double perovskite LiSm2IrO6: theory against experiment

Volume. Experiment gives 11.79 Å³/atom (diffraction). Calculations give 11.74 Å³/atom with r²SCAN and 12.03 Å³/atom with GGA-PBE.